{"compound": "BaCuSnO4", "space_group": "I4mm, #107", "method": "PET-OMAD-S (machine-learned potential)", "mean atomic volume [Å^3/atom]": 13}
{"compound": "ZrSiC2", "space_group": "P6_3mc, #186", "method": "DFT (PBE)", "E_f [eV per atom]": 0.0}
{"compound": "rock-salt cadmium(II) oxide", "system": "under uniaxial strain of +1.6% in the [110] direction", "method": "r2SCAN meta-GGA", "mean atomic volume [Å^3/atom]": 13, "observed": "unstrained CdO (Fm-3m): volume = 12.94 Å³/atom (diffraction)"}
{"compound": "AgCu2Sn", "space_group": "Pmm2, #25", "system": "under uniaxial strain of -2.25% in the [001] direction", "method": "PET-OMat-S (machine-learned potential)", "energy relative to the unstrained structure [meV per atom]": 0.965, "uniaxial normal stress (compression negative) [GPa]": -0.874}
{"compound": "ordered In0.5Ga1.5O3", "space_group": "R3, #146", "system": "+2% biaxial strain parallel to (0001)", "method": "PET-OMAD-S (machine-learned potential)", "mean atomic volume [Å^3/atom]": 11}
{"compound": "Ca2ZrSnO6", "space_group": "P4/mmm, #123", "method": "HSE06@PBE", "computed bandgap [eV]": 4.5}
{"compound": "AuGaBi2", "space_group": "P4/mmm, #123", "method": "DFT (PBEsol)", "remark": "doubtful", "density of electronic states g(E) within roughly 0.2 eV on either side of the Fermi level [states/eV per atom]": 0.454, "average Fermi velocity [10⁵ m/s]": 9.719}
{"compound": "tetrataenite (NiFe)", "method": "EAM (force field)", "remark": "without LO-TO splitting", "maximum zone-center phonon frequency (no LO-TO splitting) [cm-1]": 512}
{"compound": "elpasolite (dipotassium sodium hexafluoroaluminate)", "method": "DFT (PBEsol)", "remark": "without LO-TO splitting", "maximum zone-center phonon frequency (no LO-TO splitting) [cm-1]": 574, "observed": "highest zone-centre phonon = 590 cm⁻¹ (infrared band)"}
{"compound": "SrMn2As2", "space_group": "P-3m1, #164", "system": "-2% biaxial strain parallel to (0001)", "method": "DFT (PBEsol)", "remark": "not the ground state", "mean atomic volume [Å^3/atom]": 19}
{"compound": "Be3CdS2Te2", "space_group": "R3m, #160", "method": "r2SCAN meta-GGA", "mean atomic volume [Å^3/atom]": 21}
{"compound": "Sr2TiSnO6", "space_group": "I4/m, #87", "system": "P = 8 GPa", "method": "SevenNet-0 (machine-learned potential)", "mean atomic volume [Å^3/atom]": 12}
{"compound": "V4Ni4SnSi3", "space_group": "P-43m, #215", "method": "DFT-LDA", "remark": "doubtful: it includes the strain energy of another functional's geometry", "E_f [eV per atom]": -0.3}
{"compound": "Ba4SrZr5O15", "space_group": "Cmmm, #65", "system": "+0.75% biaxial strain parallel to (001)", "method": "DFT (PBE)", "d_max from Zr to its first coordination shell [Å]": 2.135, "relative change in the (001) interplanar spacing [%]": -0.387}
{"compound": "HfZrTi2N4", "space_group": "Pmmm", "system": "+1.6% biaxial strain in the (010) plane", "method": "r2SCAN meta-GGA", "wavenumber of the lowest-lying optical phonon at the Brillouin zone centre (negative if imaginary) [cm-1]": 68.08}
{"compound": "Ba3Fe2WO9", "space_group": "P6_3mc, #186", "method": "PBE+U", "computed band gap on the k-point mesh, which may exceed the true gap (0 if below 0.1 eV) [eV]": 2.61}
{"compound": "PdAu", "space_group": "Pm-3m, #221", "system": "using the PdCu cell parameters", "method": "MACE-MPA-0 (machine-learned potential)", "elastic stiffness constant C11 [GPa]": 385.9, "elastic stiffness constant C12 [GPa]": 435.3, "elastic stiffness constant C44 [GPa]": 196.4}
{"compound": "Cs2SbNbO6", "space_group": "P4/mmm, #123", "method": "DFT (PBEsol)", "wavenumber of the lowest-lying optical phonon at the Brillouin zone centre (negative if imaginary) [cm-1]": -331.6}
{"compound": "La4PdCoO8", "space_group": "C2/m, #12", "method": "DFT (PBE)", "remark": "doubtful", "highest spin moment of any atom [Bohr magnetons]": 1.920}
{"compound": "CoNbO4", "space_group": "Cmmm", "system": "at 15 GPa", "method": "CHGNet 0.3.0 (machine-learned potential)", "mean atomic volume [Å^3/atom]": 10, "observed": "CoNbO4 (C2/m) at ambient pressure: volume = 11.76 Å³/atom (diffraction)"}
{"compound": "rhodochrosite (manganese(II) carbonate)", "space_group": "R-3c, #167", "method": "PET-OMat-S (machine-learned potential)", "remark": "not the ground state", "mean atomic volume [Å^3/atom]": 11, "observed": "volume = 10.32 Å³/atom (diffraction)"}
{"compound": "InYAl2N4", "space_group": "P-42m, #111", "method": "DFT (PBEsol)", "computed minimum direct band gap [eV]": 1.735}
{"compound": "Zr2S3Se", "space_group": "P3m1", "system": "on the lattice of Sn2S3Se", "method": "rev-vdW-DF2", "average electron effective mass [m_0]": 0.72}
{"compound": "CaAg", "space_group": "Cmcm", "method": "DFT-LDA", "density of electronic states g(E) within roughly 0.2 eV on either side of the Fermi level [states/eV per atom]": 0.585, "average Fermi velocity [10⁵ m/s]": 5.544}